HSE06 + spin-orbit coupling gives electrons in ruarsite (RuAsS) (space group P2₁/c, No. 14) an absolute Seebeck coefficient S(T = 300 K) at doping level N = 1e+18 cm⁻³ of -569 uV/K, an absolute Seebeck coefficient S(T = 300 K) at doping level N = 1e+19 cm⁻³ of -372 uV/K, an absolute Seebeck coefficient S(T = 300 K) at doping level N = 1e+20 cm⁻³ of -186 uV/K and an absolute Seebeck coefficient S(T = 300 K) at doping level N = 1e+21 cm⁻³ of -72 uV/K.
HSE06 + spin-orbit coupling gives LuBiO₂ (space group R3̄m, No. 166) a σ_a/τ (undoped, 300 K) of 860 ×10¹⁸ per Ω m s, a σ_a/τ (undoped, 600 K) of 880 ×10¹⁸ per Ω m s, a σ_a/τ (undoped, 900 K) of 870 ×10¹⁸ per Ω m s, a ratio of c-axis electrical conductivity to relaxation time at 300 K without doping of 0.58 ×10¹⁸ per Ω m s, a ratio of c-axis electrical conductivity to relaxation time at 600 K without doping of 1.0 ×10¹⁸ per Ω m s and a ratio of c-axis electrical conductivity to relaxation time at 900 K without doping of 1.9 ×10¹⁸ per Ω m s.
r²SCAN gives CaZnO2 (space group Pnma) an E_f of -2.4 eV atom⁻¹.
r²SCAN gives Nd₃MnGaS₇ (space group P6₃, No. 173) (at 600 K) an intragranular κ_lat along the a axis (grain size 100 nm) of 0.74 W/mK, an intragrain lattice thermal conductivity along b for a grain size of 100 nm of 0.74 W/mK and a single-grain lattice thermal conductivity κ_l (c axis, 100 nm grain) of 1.1 W/mK.
r2SCAN + spin-orbit coupling gives electrons in Bi4V2O11 (space group Cm) an absolute Seebeck coefficient S(T = 900 K) at doping level N = 1e+18 cm⁻³ of -720 uV/K, an absolute Seebeck coefficient S(T = 900 K) at doping level N = 1e+19 cm⁻³ of -522 uV/K, an absolute Seebeck coefficient S(T = 900 K) at doping level N = 1e+20 cm⁻³ of -329 uV/K and an absolute Seebeck coefficient S(T = 900 K) at doping level N = 1e+21 cm⁻³ of -164 uV/K.
r2SCAN+rVV10 predicts that Bi₃AsTe₆ (space group R3m, No. 160) has an average second-order on-site IFC of Bi atoms of 77 N/m, an average second-order on-site IFC of As atoms of 45 N/m and an average second-order on-site IFC of Te atoms of 69 N/m.
r²SCAN predicts that NaMnAs (space group P4/nmm, No. 129) (at 600 K) has a Λ_median of heat-carrying phonons of 9.6 nm, a median group velocity of heat-carrying phonons of 2.3 km/s and a κ-weighted median phonon relaxation time of 3.9 ps.
r²SCAN gives CoMn₂Ti₂S₈ (space group C2/m, No. 12) (at 600 K) (remark: metallic, and in good metals electrons carry most of the heat; the lattice part leaves out scattering by electrons, so may be too high) a κ_ph of 1.5 W/mK, a monoisotopic lattice thermal conductivity of 1.5 W/mK, a lattice contribution to the thermal conductivity with 100 nm grains of 1.3 W/mK, a lattice heat diffusivity of 0.63 mm²/s, a heat capacity at constant volume (C_v) of 2.30 MJ/(m³ K) and an anharmonic phonon linewidth as a percentage of phonon frequency (weighted by heat capacity) of 7.6.
r2SCAN+U and HSE06 gives AgMn₃(H₂AsO₄)(AsO₄)₂ (space group C2/c, No. 15) an electronic part of the relative permittivity (ε_el) of 3.28, an ionic dielectric constant of 12.8, an index of refraction (n) of 1.81, a birefringence δ of 0.032, a sub-gap reflectivity R of 0.083 and an electronic dipole polarizability of 25.7 Å³ per formula unit.
r²SCAN predicts that Sr₂Ga₂SiO₇ (space group P2₁, No. 4) has a wavenumber of the most intense infrared band of 996 cm⁻¹, an intensity of the strongest infrared line of 597 km/mol, a total IR intensity of 6661 km/mol and a highest longitudinal-optic (LO) polar mode frequency of 1033 cm⁻¹.
r²SCAN gives Y₃MnAlS₇ (space group P6₃, No. 173) an average vibrational frequency of the yttrium atoms of 133 cm⁻¹, an average vibrational frequency of the manganese atoms of 150 cm⁻¹, an average vibrational frequency of the aluminum atoms of 340 cm⁻¹ and an average vibrational frequency of the sulfur atoms of 240 cm⁻¹.
r2SCAN+rVV10 predicts that Cd₃PCl₃ (space group P3̄m1, No. 164) has a c_v at 298 K of 0.347 J g⁻¹ K⁻¹.
r2SCAN+rVV10 and r2SCAN gives C10H24BrN2NaO5 (space group C2) a Fröhlich polaron coupling constant for holes of 18.4 and an average longitudinal optical (LO) phonon energy of 27 meV.
r²SCAN predicts that Sr₅Nb₄O₁₅ (space group P3̄m1, No. 164) has a volume of 13 Å³ per atom. Experimentally, Sr5Nb4O15 (P-3c1) has a volume of 13.30 Å³/atom (293 K, diffraction).
r2SCAN+rVV10 gives CuSn(NH₃)₂(OH)₆ (space group P1̄, No. 2) a r.m.s. amplitude of vibration of oxygen parallel to the a axis at 298 K of 0.114 Å, an rms vibrational amplitude of O in the b direction at 298 K of 0.116 Å and a root-mean-square displacement of oxygen along the c axis at 298 K of 0.135 Å.
PBEsol+U predicts that Gd2MoO6 (space group C2/c) has a highest longitudinal-optic (LO) polar mode frequency of 857 cm⁻¹.